DFT results

ordered In0.75Ga0.25P0.25Sb0.75 (Pmm2, #25) was studied in PET-OMAD-S (machine-learned potential) (remark: without LO-TO splitting), where its top zone-centre optical mode equals 279 cm⁻¹.

Within SevenNet-l3i5 (machine-learned potential), TiMoCo4 (F-43m, #216) is found to have an enthalpy of formation of -0.23 eV/atom.

Within DFT (LDA), fcc Fe (remark: not the ground state) is found to have a magnetic moment per atom of 0.00 Bohr magnetons per atom. As measured, Fe (fcc, Fm-3m) has a saturation moment per atom of 2.5 μB (film, metastable fcc, epitaxial, high-spin, lattice constant 3.65 A).

SbGa3PAs3 (Pm) was studied in GFN1-xTB (tight binding), where its VRH shear modulus G equals 30.44 GPa and its E_VRH equals 79.11 GPa.

Within HSE06@PBE, a 2D slab of Bi3Sb3SeS2Te6 (strained +1.6% along both in-plane axes) (remark: doubtful) is found to have an electron affinity χ of 4.04 eV.

Re4S5Se3 (Pm) (-4.5% biaxial strain in the (001) plane) was studied in PBE+D3(BJ), where its electronic density of states near the Fermi level (within about 0.4 eV) equals 0.290 states/eV per atom, its elastic strain energy equals 59.32 meV atom⁻¹ and its average in-plane stress (σxx + σyy)/2 (tensile > 0) equals -11.75 GPa.

Within r2SCAN+rVV10, ordered HgSe0.25S0.75 (P-43m, #215) is found to have a theoretical electronic band gap of 0.00 eV.

Within rev-vdW-DF2, CdCl2-type NiCl2 ((0001)-plane biaxial strain: -2%) is found to have a lattice strain Δd/d0 of the (0001) planes of 1.367 %.

AuIn2Bi2 (I4mm, #107) was studied in PBE+D3(BJ), where its electronic density of states near the Fermi level (within about 0.2 eV) equals 0.527 states/eV per atom.

HNiO2 (C2/m, #12) was studied in r2SCAN+rVV10 (remark: doubtful: it includes the strain energy of another functional's geometry), where its enthalpy of formation equals -1.10 eV/atom. Experiment gives HNiO2 (phase not stated) a formation enthalpy of -391.2 kJ/mol (298 K).

Within PBE+D3(BJ), Mo3VS5Se3 (P3m1, #156) is found to have an enthalpy of formation of -0.89 eV/atom.

Within vdW-DF-cx, ordered Ge0.5Sn0.5S0.5Se0.5 (R3m, #160) (external pressure of 4 GPa) is found to have a cell volume per atom of 22.4 A^3/atom.

CsLiO (Cmcm) was studied in DFT-PBE, where its theoretical electronic band gap equals 1.69 eV.

Within DFT-r2SCAN, hcp Y (P63/mmc) (-1.2% biaxial strain in the (0001) plane) is found to have a lowest zone-center optical phonon frequency (negative if imaginary) of 83.41 cm⁻¹.

B3 ZnO ((111)-plane biaxial strain: +3%) was studied in DFT-PBEsol, where its cell volume per atom equals 12.2 A^3/atom. Experiment gives unstrained ZnO (P63mc) a volume of 11.90 Å³/atom (293 K, diffraction).

Mg16GdGa12 (I-43m, #217) was studied in PBE+U, where its maximum site-projected spin moment equals 6.960 Bohr magnetons.

CaCr2O4 (Fd-3m, #227) (ferromagnetic configuration) was studied in DFT-r2SCAN, where its magnetic moment per atom equals 0.86 Bohr magnetons per atom.

MnFePdNi5 (Pmm2) was studied in DFT-PBE, where its magnetic moment per atom equals 1.22 Bohr magnetons per atom.

Within PW91, HfSn3O8 (Pm, #6) (remark: doubtful: it includes the strain energy of another functional's geometry) is found to have an enthalpy of formation of -1.82 eV/atom.

Within DFT (LDA), rock-salt HfN (Fm-3m, #225) (in the unit cell of HfC) is found to have an average nearest-neighbor distance of 2.289 angstrom and an average distance from the N site to its 6 nearest neighbors of 2.289 angstrom.

PdAg3Co2Sn2 (Pm, #6) was studied in DFT-PBE, where its magnetic moment per atom equals 0.38 Bohr magnetons per atom.

CoCu (R-3m) was studied in DFT (LDA) (remark: doubtful: it includes the strain energy of another functional's geometry), where its enthalpy of formation equals 0.16 eV/atom.

beta-SiBr4 ((100)-plane biaxial strain: +0.5%) was studied in PET-MAD-S 1.6+D3(BJ) (machine-learned potential), where its cell volume per atom equals 33.5 A^3/atom. When unstrained SiBr4 (P21/c) is measured, the volume is 33.91 Å³/atom (147 K, diffraction).

Within MACE-MPA-0 (machine-learned potential), β-Ga2O3 (C2/m, #12) ((001)-plane biaxial strain: +3%) is found to have an elastic strain energy of 18.54 meV atom⁻¹ and an average in-plane stress (σxx + σyy)/2 (tensile > 0) of 8.770 GPa.